DFT results

monoclinic ordered Hf0.5Zr0.5TaTe4 [No. 10], uniaxially strained by +2.4% along [010] | r²SCAN+D3(BJ) | electronic density of states near the Fermi level (within about 0.4 eV) 0.431 states/eV per atom | energy relative to the unstrained structure 3.576 meV atom⁻¹ | stress along the uniaxial loading direction (positive for tension) 1.748 GPa
monoclinic Mo1 P4 Ta1 W2 [No. 8], (001) plane strained biaxially by +1.6%, remaining dimensions unchanged | DFT-PBEsol | electronic density of states near the Fermi level (within about 0.2 eV) 0.461 states/eV per atom | energy relative to the unstrained structure 13.38 meV atom⁻¹ | mean in-plane normal stress in the tension-positive convention 8.992 GPa
titanium(III) nitride | MACE-MPA-0 (machine-learned potential) | B0 242 GPa; vs measured: bulk modulus 318 GPa (rock-salt)
monoclinic Hf2 O8 Ta1 Ti1 [No. 6] | MACE-MPA-0 (machine-learned potential) | softest optical mode frequency at q = 0 (negative if unstable) 65.07 cm^-1
Co7PtPd6 [P4/mmm], at 12 GPa | EAM (force field) | volume per atom 12.4 Å3/atom
trigonal Al2 Ga1 N3 [No. 156], (0001) plane strained biaxially by +1%, remaining dimensions unchanged | rSCAN | calculated E_gap 3.30 eV; vs measured: Al2 Ga1 N3 (alloy, P63mc): band gap 4.87 eV (film, optical transmittance and reflectance)
tetragonal Co4 Hf5 Ni1 [No. 123] | DFT (LDA) | electronic density of states near the Fermi level (within about 0.2 eV) 0.975 states/eV per atom | max. atomic spin moment ms 0.000 Bohr magnetons
Y2ScInN4 [R3m], +0.75% shear strain between [1-100] and [0001] | DFT-PBEsol (remark: doubtful) | electron band mass 0.36 m₀
rhombohedral ordered ZnS0.5Se0.5 [No. 160] | MACE-MPA-0 (machine-learned potential) | Hill shear modulus 28.92 GPa | E_Hill 75.13 GPa | energy per atom referenced to the P3m1 structure -2.09 meV atom⁻¹
tetragonal Ba2 O6 Sc1 Ta1 [No. 123], biaxially strained by -1.2% in the (001) plane | DFT-PBE (remark: doubtful) | electron band mass 0.44 m₀
Nb3W4Mo [Cmm2], +1% biaxial strain in the (001) plane | vdW-DF | volume per atom 17.4 Å3/atom
hexagonal cesium cadmium tribromide [No. 194], uniaxially strained by -1% along [11-20] | PBE+D3(BJ) | volume per atom 33.9 Å3/atom; vs measured: unstrained CsCdBr3 (P63mc): volume 34.87 Å³/atom (293 K, diffraction)
tetragonal C1 Si3 [No. 115] | GFN1-xTB (tight binding) | elastic stiffness coefficient c44 89.40 GPa | Poisson's ratio from the Hill-averaged bulk and shear moduli 0.277 | HV (empirical estimate) 10.19 GPa | aggregate compressional wave velocity VP 9.373 km s⁻¹ | S-wave velocity of the polycrystalline material 5.203 km s⁻¹ | elastic Debye temperature θD 684.2 K
Pt10In2CS [Pmmm] | DFT-PBE | electronic density of states near the Fermi level (within about 0.4 eV) 0.394 states/eV per atom
wurtzite gallium monoarsenide [No. 186] | revTPSS | energy relative to zinc blende 8.63 meV atom⁻¹
orthorhombic ordered In0.75Ga0.25P [No. 25], biaxially strained by -1.5% in the (001) plane | DFT-PBEsol | electron band mass 0.07 m₀